Calculated properties

SrGa2Te4 (Cccm) | DFT-LDA | volume: 31 A^3/atom [experiment: volume = 32.54 Å³/atom (diffraction)]
CdHgZn2Te4 (P-42m) | r2SCAN+D3(BJ)+SOC | volume: 31 A^3/atom
Hf3ZrS2Se4Te2 (Cm) | r2SCAN+D3(BJ) | volume: 27 A^3/atom
Nb3MoCN2 (Imm2) | r2SCAN meta-GGA | volume: 12 A^3/atom
PdSn (P6_3/mmc) | PET-MAD-S 1.6 (machine-learned potential) | volume: 20 A^3/atom [experiment: PdSn (Pnma): volume = 18.74 Å³/atom (diffraction)]
InSnO3 (P-31m) | HSE06+D3(BJ) | volume: 17 A^3/atom
MgCdTe2 (Pmn2_1) | r2SCAN meta-GGA | volume: 35 A^3/atom
ScAg5 (P4/mmm) | vdW-DF2 | volume: 21 A^3/atom
Na2ZnSnS4 (I-42m) | B3LYP | volume: 26 A^3/atom
Zr3CuZn2 (P4/mmm) | AM05 | volume: 18 A^3/atom
Be4S3O (P-43m) | r2SCAN meta-GGA | volume: 12 A^3/atom
χ-WCo3 | CHGNet 0.3.0 (machine-learned potential) | volume: 12 A^3/atom [experiment: volume = 11.69 Å³/atom (diffraction)]
RuRh4Ti5 (P4/mmm) | SevenNet-0 (machine-learned potential) (remark: doubtful: it relaxed to a cell whose proportions differ from the given one's by over 8%) | volume: 15 A^3/atom
In5As3SO2 (Pmm2), -1.6% uniaxial strain along [100] | PET-OMat-S (machine-learned potential) | volume: 27 A^3/atom
Ga4Al2P5Sb (P3m1) | HSE06 hybrid DFT | volume: 22 A^3/atom
TaNb5V4 (Amm2) | r2SCAN meta-GGA | volume: 16 A^3/atom
orthorhombic RuB2 | HSE06 hybrid DFT | volume: 9 A^3/atom [experiment: volume = 8.97 Å³/atom (diffraction)]
Nb2IrPt5 (I4/mmm), -2% uniaxial strain along [100] | DFT (PBEsol) | volume: 15 A^3/atom
AgSn2 (I4/mcm) | PET-OMAD-S (machine-learned potential) | volume: 23 A^3/atom
Al2In3NAs4 (Cm) | MACE-MPA-0 (machine-learned potential) | volume: 24 A^3/atom
Al2S3 (I4_1md) | r2SCAN meta-GGA | volume: 24 A^3/atom
anatase-type ZrO2 (I4_1/amd), -1.2% biaxial strain in the (110) plane | MS-B86bl | volume: 14 A^3/atom [experiment: unstrained ZrO2 (P21/c): volume = 11.74 Å³/atom (diffraction)]
MgLaAg2Zn2 (P-3m1) | r2SCAN meta-GGA | volume: 21 A^3/atom
KSnAlF6 (P1) | AM05 | volume: 15 A^3/atom
NaLiSrBr4 (Cm) | r2SCAN meta-GGA | volume: 31 A^3/atom
chalcopyrite MgSiN2 (I-42d) | MS0 | volume: 11 A^3/atom
ZrCu2Zn (Fm-3m) | DFT (PBEsol) | volume: 14 A^3/atom [experiment: volume = 14.75 Å³/atom (diffraction)]
Ag2ZnPbTe4 (I-42m) | HISS | volume: 33 A^3/atom
Cu2MnSiS3Te (Cm) | r2SCAN meta-GGA (remark: not the ground state) | volume: 20 A^3/atom
CuIn3Sb2Te2 (P-4m2), -1% uniaxial strain along [100] | BEEF-vdW | volume: 35 A^3/atom
Y3Au2In (P4/mmm), +2% biaxial strain in the (100) plane | MS-B86bl | volume: 25 A^3/atom
RbBaSb (P6_3/mmc) | LAK | volume: 42 A^3/atom